Within PET-MAD-S 1.6 (machine-learned potential), tetragonal Cs2GeF2Cl4 (space group I4/mmm) is found to have a volume of 28.3 Å^3/atom. rhombohedral Ca3Ni7Si2 (space group R-3m) was studied in HSEsol, where its volume equals 14.3 Å^3/atom. ScHfRhZn (space group P4mm) was studied in PBEsol, where its volume equals 17.1 Å^3/atom. HfZr3Mo2Si4 (space group Amm2) was studied in PET-MAD-S 1.6 (machine-learned potential), where its volume equals 16.9 Å^3/atom. Within Stillinger-Weber (force field), monoclinic CdHg2Zn2Te5 (space group C2) is found to have a volume of 31.5 Å^3/atom. CaBiO2I (space group Cmcm) was studied in PBEsol, where its volume equals 21.0 Å^3/atom. Within PBEsol, monoclinic Ir2Co2NiAl5 (space group P2/m) is found to have a volume of 12.3 Å^3/atom. rhombohedral HfTaVC2 (space group R3m) was studied in PBEsol, where its volume equals 12.2 Å^3/atom. tetragonal BaPtAl6 (space group P4/mmm) was studied in r2SCAN, where its volume equals 20.6 Å^3/atom. tetragonal VRu4Si3 (space group P4/mmm) was studied in PET-OMat-S (machine-learned potential), where its volume equals 12.9 Å^3/atom. In experiments on TiPdGe (P-62m), the volume is 15.52 Å³/atom (293 K, diffraction). Within r2SCAN, hexagonal TiPdGe (space group P63mc) is found to have a volume of 16.0 Å^3/atom. Within PET-OMat-S (machine-learned potential), orthorhombic Zr3MoV2Si3 (space group Amm2) is found to have a volume of 16.6 Å^3/atom. cubic Na4Cd4AsP3 (space group P-43m) was studied in PBEsol, where its volume equals 21.6 Å^3/atom. tetragonal La3Pd2Si2N3 (space group I4/mmm) was studied in PBEsol, where its volume equals 16.7 Å^3/atom. In the lab, BiFeO3 (R3c) shows a volume of 12.36 Å³/atom (296 K, diffraction). Within r2SCAN, beta-BiFeO3 (space group Pnma) (remark: not the ground state) is found to have a volume of 12.1 Å^3/atom. Within r2SCAN, monoclinic MgHgZn2SeS3 (space group Cm) is found to have a volume of 22.7 Å^3/atom.